Calculated properties

crystal & space group & case & method & remark & result & experimental value \\
\hline
RaAl(BO₃)F₂ & No. 190 & - & HSE06 & - & calculated smallest direct gap 7.86 eV & - \\
RbCu4Se3 & P4/mmm & - & PBEsol & - & bulk modulus K 46 GPa & - \\
LuPt & No. 62 & - & r2SCAN & - & G-modulus 38 GPa; elastic modulus 102 GPa & - \\
NaBiTe₂ & No. 166 & - & r2SCAN & - & ρ 6.13 g cm⁻³; energy above the convex hull of competing phases -57 meV atom⁻¹; cohesive energy 2.62 eV per atom & - \\
LaCu₂Sb₂ (110) & No. 129 & - & r2SCAN+rVV10 & - & workfunction 3.75 eV & - \\
LuIrSn & No. 189 & gap: HSE06, wavelength: 193, period: 100, width: 30, height: 150 & r2SCAN, with independent particles & - & n (film, λ = 193 nm) 1.55; thin-film extinction coefficient (k) at λ = 193 nm 2.21 & - \\
ZrGeSb & No. 129 & - & r2SCAN+rVV10 & - & minimum Grüneisen parameter of zone-center modes above 50 cm⁻¹ 1.44; Grüneisen constant of the highest-wavenumber vibration at the Brillouin zone centre 1.82; pressure slope dν/dP of the highest-wavenumber Raman band 3.26 cm⁻¹ per GPa; pressure derivative of the highest zone-centre vibrational frequency 3.76 cm⁻¹ per GPa; ω_max(Γ) without LO-TO splitting 223 cm-1; bulk modulus under hydrostatic pressure 108 GPa & - \\
VW₂Mo₂ (31-1) & No. 12 & - & r2SCAN & - & γ_surf 3.72 J/m² & - \\
BaW2O4(PO4)2 & P21/c & - & Boltzmann equation in r2SCAN & - & r2SCAN BTE coherent share of κ_lat at 300 K 8.70 %; ratio of κ_L in the most conductive direction to that in the least conductive at 300 K (Boltzmann transport, r²SCAN) 2.15; lattice thermal conductivity along the least conductive direction at 300 K (BTE, r2SCAN) 2.09 W m-1 K-1; mean fractional phonon linewidth at T = 300 K from r²SCAN Boltzmann transport calculations 1.61 %; orientationally averaged κ_lat at 300 K from r2SCAN 2.9 W m-1 K-1 & - \\
rock-salt ZnS & No. 225 & - & r2SCAN & - & ρ 4.99 g cm⁻³; energy above the convex hull of competing phases 311 meV atom⁻¹; cohesive energy 2.88 eV per atom & ZnS (phase not stated): density = 4.09 g/cm³ (Irtran 2); ZnS (zinc blende, F-43m): cohesive energy = 609 kJ/mol \\
Sc2GeTe4 & C2/m & - & r2SCAN+rVV10 & - & calculated VBM–CBM gap 0.97 eV & - \\
CuBeGaSe₃ & No. 122 & temperature: 300 & r2SCAN & - & κ_ph ∥ c (300 K, BTE, r2SCAN) 7.37 W m-1 K-1 & - \\
Hf2Ni2Si3 & Cmcm & - & r2SCAN & - & G-modulus 102 GPa; elastic modulus 257 GPa & - \\
Sc2TeS2 & Immm & - & r2SCAN+rVV10 & - & lattice thermal conductivity along the a axis at 300 K from the Boltzmann transport equation with r2SCAN 7.38 W m-1 K-1; phonon thermal conductivity along b at 300 K from r²SCAN Boltzmann transport calculations 8.01 W m-1 K-1; κ_ph ∥ c (300 K, BTE, r2SCAN) 4.66 W m-1 K-1; phonon mean free path at 50% cumulative lattice thermal conductivity at 300 K (BTE, r2SCAN) 24.1 nm; isotopically pure average lattice thermal conductivity at 300 K (r2SCAN, BTE) 6.76 W m-1 K-1; proportion of heat-carrying phonon scattering due to four-phonon interactions in an r2SCAN BTE calculation at 300 K 19.2 % & - \\
Ti₃Au & No. 63 & spin polarization neglected & r2SCAN & - & atomic volume 16.8 Å³ per atom & Ti3Au (Pm-3m): volume = 17.83 Å³/atom (diffraction) \\
LiHoRh2 & Fm-3m & - & Meep, on r2SCAN & - & 365 nm extinction ratio as a wire-grid polarizer 21.5 dB; pass-axis transmittance of the wire grid at 365 nm 65 % & - \\
Ba₄HfO₆ & No. 167 & - & HSE06 & - & lattice thermal conductivity along the most conductive direction at 300 K from the Boltzmann transport equation with HSE06 2.61 W m-1 K-1 & - \\
Nb₃Mo₃SnGe & No. 146 & - & a learned potential, harmonic, on a structure that the potential relaxed and DFT didn't & - & frequency of the softest zone-centre optic mode with a machine-learning interatomic potential (negative when imaginary) 128 cm-1; ML-potential frequency of the top Gamma-point phonon excluding the LO shift 284 cm-1; minimum phonon frequency over cell-doubling q-points with a machine-learned interatomic potential (negative values denote imaginary frequencies) 87 cm-1; MLIP minimum phonon frequency ω_min (negative if imaginary, otherwise 0) 0 cm-1; highest phonon frequency from a machine-learned interatomic potential 288 cm-1; mean phonon frequency ⟨ω⟩ (MLIP) 187 cm-1 & - \\
LaAgZnAs₂ & No. 156 & - & r2SCAN+rVV10 & - & atomic volume 22.5 Å³ per atom & - \\
BaSrCeZrO₆ & No. 2 & - & HSE06 & - & calculated smallest direct gap 4.29 eV & - \\
Ag₂BeSiSe₄ & No. 82 & - & r2SCAN+rVV10 & - & ρ 5.36 g cm⁻³; energy above the convex hull of competing phases 19 meV atom⁻¹; cohesive energy 3.70 eV per atom & - \\
Ba₃Ir₂O₉ & No. 167 & temperature: 100, grain: 150 & r2SCAN & without scattering by spins & maximum directional lattice thermal conductivity at 100 K from the Boltzmann transport equation with r2SCAN 6.45 W m-1 K-1; isotopically pure average lattice thermal conductivity at 100 K (r2SCAN, BTE) 6.26 W m-1 K-1; lattice thermal conductivity along the a axis at 100 K from the Boltzmann transport equation with r2SCAN 6.45 W m-1 K-1; phonon thermal conductivity along b at 100 K from r²SCAN Boltzmann transport calculations 6.45 W m-1 K-1; κ_ph ∥ c (100 K, BTE, r2SCAN) 5.74 W m-1 K-1 & - \\
MgAl₂GeN₄ & No. 31 & - & HSE06 & - & atomic volume 11.0 Å³ per atom & - \\
Y₃NiSn₂ & No. 62 & - & r2SCAN+rVV10, from the optical spectrum & - & plasma frequency of the conduction electrons 1.48 eV & - \\